Simulation summary

With r2SCAN+D3(BJ), we obtain for HfSe₆Te₂Zr₃ (space group No. 156) ((0001)-plane biaxial strain: -0.75%) a perpendicular strain ε⊥ along the (0001) normal of 0.351 %.
With r2SCAN+D4, we obtain for hexagonal SeZn a cell volume per atom of 22 Å^3/atom. In experiments on it, the volume is 22.39 Å³/atom (diffraction).
Calculations on InLuO₈Sb₂ (space group No. 8) with r2SCAN yield an E_form of -2.0 eV per atom.
Calculations on YPdAs (space group P63mc) with mBEEF yield a computed E_gap of 0.0 eV.
Calculations on Sc4In3N7 (space group R3m) with HSE06 yield a computed min. direct gap of 2.484 eV.
With HSE06, we obtain for periclase (MgO) a computed E_gap of 6.6 eV. Experimentally, it has a band gap of 7.77 eV (rocksalt, 300 K).
Calculations on AlGeTe₂ (space group No. 166) with WC+SOC yield a computed E_gap of 0.0 eV.
With MACE-MPA-0 (machine-learned potential), we obtain for AlGa₂InS₄Se₂ (space group No. 1) (+2.4% axial strain along [010] at fixed cross-section) a strain energy per atom of 2.291 meV/atom and a uniaxial stress (tension positive) of 1.195 GPa.
Calculations on MoSn₂S₆ (molybdenum tin sulfide) (space group No. 148) with r2SCAN+rVV10 yield an E_form of -0.6 eV per atom.
Calculations on TiNbRu₂ intermetallic (space group No. 123) ([100]–[001] shear strain: +1.2%) with AM05 yield an electronic DOS in a window of about ±0.2 eV centered on the Fermi energy of 0.997 states/eV per atom, an average electron speed at the Fermi level of 3.281 10⁵ m/s, a strain energy per atom of 0.607 meV/atom and a τ_shear of 1.081 GPa.
Calculations on ZrRhPdAl (space group I-4m2) with LDA yield an E_form of -0.9 eV per atom.
Calculations on Ca2AuCuP2 (space group P-6m2) with LDA yield a cell volume per atom of 19 Å^3/atom.
Calculations on BaRh₂Cd intermetallic (space group No. 166) with PBEsol (remark: doubtful: it relaxed to a cell whose proportions differ from the given one's by over 8%) yield a cell volume per atom of 25 Å^3/atom.
Calculations on WC-type BRu with MN15-L yield an electronic DOS in a window of about ±0.2 eV centered on the Fermi energy of 0.259 states/eV per atom and an average electron speed at the Fermi level of 7.191 10⁵ m/s.
Calculations on langasite-type Ca₃Ga₃NbO₁₄Si₂ with r2SCAN+D3(BJ) yield a mean clamped-ion dielectric constant of 3.357, a long-wavelength refractive index n∞ averaged over polarisation directions of 1.832 and an extraordinary minus ordinary refractive index of 0.086.
With r2SCAN, we obtain for Na₃LaAc₂Te₆ (sodium lanthanum actinium telluride) (space group No. 12) (remark: doubtful) an electron effective mass of 0.48 mₑ.